DFT results

We ran PBE on scandium niobate in No. 4 (remark: doubtful) and found that its reciprocal of the direction-averaged inverse hole effective mass is 1.691 m0.
When Cd2GeSiO6 in No. 146 is calculated with LDA (remark: doubtful), the reciprocal of the direction-averaged inverse hole effective mass is 2.167 m0.
We ran r2SCAN on InGaAlP3 in No. 8 (under biaxial strain of +0.75% in the (100) plane) and found that its reciprocal of the direction-averaged inverse hole effective mass is 0.255 m0.
When manganese dioxide in No. 102 is calculated with PBE, the reciprocal of the direction-averaged inverse hole effective mass is 2.103 m0 and the maximum atom-resolved spin moment is 2.241 μ_B. Experimentally, MnO2 (rutile, P42/mnm) has an ordered moment of 2.34 μB (for Mn, neutron scattering).